First-principles data

Formula, Space group, Case, observed, Functional, Remark, Result
(100)-oriented tetragonal MgAg₃ surface, I4/mmm, 10.2-Å-thick slab, -, GGA-PBEsol, -, calculated band gap 0.00 eV
rhombohedral BiSbTe₃, R3m, "two-dimensional crystal, 2-layer", -, PBE+D3, -, ionisation energy 4.85 eV
tetragonal LaPtNiSi₂, I4mm, -, -, PET-OMat-S (machine-learned potential), -, C44 67.28 GPa
monoclinic In₂GaAs₂Sc₃N₈, Pm, -, -, SCAN, doubtful: it includes the strain energy of another functional's geometry, ΔH_mix relative to In₂Ga₃Sc₃N₈ (Pm) and In₂As₃Sc₃N₈ (Pm) 75.55 meV per atom
orthorhombic Mo₂CoNi, Pmmm, -, -, GGA-PBE, -, calculated band gap 0.00 eV
half-Heusler ZrPdSn, -, -, "a = 6.321 Å (AgAsMg type, powder), density 8.32 g/cm³ (AgAsMg type, powder, X-ray density)", GGA-PBE, -, lattice parameter a 6.391 Å; mass per unit volume 8.050 g/cm3; average nearest-neighbor distance ⟨dNN⟩ 2.767 Å; average distance between Pd and its 8 nearest neighbours 2.767 Å
orthorhombic Ba₂PdO₃, Immm, "P-on-O substitution (next to 1 Pd), sublattice concentration 1/15", -, DFT-LDA, -, density of states within about 0.4 eV of the Fermi energy 0.331 states/eV per atom
L10 iron palladium, -, -, "ordered moment 3.01 μB (for Fe, extrapolated from room temperature to 0 K, by neutron diffraction)", GGA-PBEsol, -, density of states within about 0.2 eV of the Fermi energy 0.632 states/eV per atom; average electron speed at the Fermi level 4.689 10⁵ m/s; spin polarisation near the Fermi level -57.60 %; maximum local spin moment 2.869 μB
triclinic Sn₂SiGeO₈, P1, -, -, PBEsol+D3(BJ), doubtful: it includes the strain energy of another functional's geometry, ΔEf -1.81 eV atom⁻¹
(100)-oriented orthorhombic TiCoSi surface, Pnma, 12.1-Å-thick slab, -, r²SCAN, doubtful: it includes the strain energy of another functional's geometry, surface formation energy 2.84 J/m²
cristobalite-type boron phosphate, I-4, "Si-on-B substitution, sublattice concentration 1/5", -, vdW-DF-cx, -, total magnetic moment per cell 1 μB; maximum local spin moment 0.252 μB
(001)-oriented orthorhombic iron monoboride surface, Cmcm, 8.8-Å-thick slab, -, GGA-PBE, -, density of states within about 0.2 eV of the Fermi energy 0.820 states/eV per atom; spin polarisation near the Fermi level -52.41 %; maximum local spin moment 1.793 μB
PtCuSn2, Pnnm, -, -, GGA-PBEsol, -, volume per atom 19.1 A^3/atom
monoclinic ordered W₀.₅Mo₀.₅Se₂, C2/m, -, -, r²SCAN+rVV10, -, lattice parameter a 26.88 Å; lattice parameter b 3.308 Å; cell length c 5.731 Å; mass per unit volume 7.948 g/cm3; average nearest-neighbor distance ⟨dNN⟩ 2.530 Å; β angle of the conventional unit cell 102.3 °
(100)-oriented orthorhombic potassium trisulfide surface, Cmc2₁, 14.3-Å-thick slab, -, revPBE, -, EA 3.15 eV
Mg2CdZnO4, P3m1, -, -, GGA-PBE, -, lowest zone-centre optic mode frequency (negative when imaginary) 53.25 1/cm
(001)-oriented orthorhombic GaAl₂As₃ surface, Immm, 11.2-Å-thick slab, -, GGA-PBEsol, -, work function Φ 4.72 eV
(101)-oriented tetragonal PtCuAl₄ surface, P4/mmm, 13.4-Å-thick slab, -, DFT-LDA, doubtful: it includes the strain energy of another functional's geometry, surface formation energy 1.38 J/m²
rock-salt strontium telluride, -, "neutral Te vacancy, 32-atom simulation cell, Te-rich chemical potentials", -, GGA-PBE, -, energy of formation 4.07 eV
Hf2PSeSCl, -, sheet, -, GGA-PBE, doubtful: it includes the strain energy of another functional's geometry, enthalpy of mixing from the two-dimensional end members Hf₂PS₂Cl and Hf₂PSe₂Cl of the same structure type -1.156 meV per atom
Mn2Co3Ni3, P-4m2, -, -, WC, -, density of states within about 0.4 eV of the Fermi energy 1.405 states/eV per atom; spin polarisation near the Fermi level 14.71 %; maximum local spin moment 2.770 μB
monoclinic ordered WSe₀.₅Te₁.₅, Pm, "two-dimensional crystal, 3-layer", -, PBE+D3(BJ), -, average nearest-neighbor distance ⟨dNN⟩ 2.677 Å; distance between the outermost atomic planes 17.83 Å; avg. interlayer spacing 6.827 Å
Mo2WAl, Imm2, -, -, r²SCAN, -, mass per unit volume 10.81 g/cm3; average nearest-neighbor distance ⟨dNN⟩ 2.663 Å; lattice parameter a 3.180 Å; lattice parameter b 4.414 Å; cell length c 8.812 Å; average distance between Mo and its 8 nearest neighbours 2.701 Å
(100)-oriented orthorhombic PdSeS surface, Pca2₁, 11.7-Å-thick slab, "bulk PdSeS (alloy, Pbca): band gap 0.65 eV", WC, -, calculated Eg (direct) 0.598 eV